PBEsol predicts that cubic TiSiO4 (titanium orthosilicate) in F-43m, no. 216 (under 4 GPa pressure) has a min. optical phonon freq. at Γ (imag. as negative) of -110.6 cm^-1, an average high-frequency dielectric constant of 2.577, a directionally averaged long-wavelength refractive index of 1.605 and a birefringence Δn (n_e − n_o) of 0.000. PBE+U predicts that Mn5NiO8 in P1 has a volume of 11 A^3/atom. PBE gives tetragonal HfGeO4 (hafnium germanate) in P-4m2, no. 115 (remark: doubtful) a hole effective mass (harmonic mean over directions) of 1.674 mₑ. PBEsol predicts that rhombohedral Bi2RuFeO6 in R3, no. 146 (ε_biax = +1% in the (0001) plane) has an a of 5.674 angstrom, a lattice constant c of 13.06 angstrom, a mass density of 9.177 g/cc, an average nearest-neighbor distance ⟨d_NN⟩ of 2.078 angstrom, a shortest bond length from Ru to its first coordination sphere of 2.026 angstrom and a largest Ru–ligand distance in the first coordination shell of 2.030 angstrom. PET-OMat-S+D3(BJ) (machine-learned potential) predicts that In4Se3S in P3m1 has a C44 of 8.21 GPa and a Poisson's ratio (Voigt–Reuss–Hill average) of 0.284. PBEsol predicts that hexagonal Pd4GeTi in P-6m2, no. 187 (under 6 GPa pressure) has an a of 4.303 angstrom, a lattice constant c of 5.362 angstrom, a mass density of 10.55 g/cc, an average nearest-neighbor distance ⟨d_NN⟩ of 2.535 angstrom, a shortest bond length from Ti to its first coordination sphere of 2.484 angstrom and a largest Ti–ligand distance in the first coordination shell of 2.812 angstrom. PBEsol predicts that monoclinic K2TaNbO6 in Pm, no. 6 has a conduction-band effective mass of 0.45 mₑ. PBE predicts that LiNbO2 in P63/mmc has a theoretical band gap of 1.6 eV. HSE06 predicts that O2-LCO in P6_3mc, no. 186 (ε_biax = -2.25% in the (0001) plane) has a theoretical lowest direct band-gap energy E_dir of 4.233 eV. PBE gives SnSb in P4/mmm (-0.75% uniaxial strain along [110]) (remark: doubtful) a mean Fermi velocity ⟨v_F⟩ of 11.39 10⁵ m/s. LDA gives hexagonal MnRh3B2C2 in P-6m2, no. 187 (under uniaxial strain of +2.4% in the [0001] direction) a DOS near E_F (about ±0.2 eV) of 0.287 states/eV per atom, an E_strained − E_unstrained of 1.664 meV atom⁻¹ and an applied uniaxial stress (σ > 0 for tension) of 2.563 GPa. HSE03 gives rutile cobalt fluoride a theoretical lowest direct band-gap energy E_dir of 4.743 eV and a maximum site-projected spin moment of 2.781 Bohr magnetons. When it is measured, the ordered moment is 2.57 μB (for Co, at a low temperature).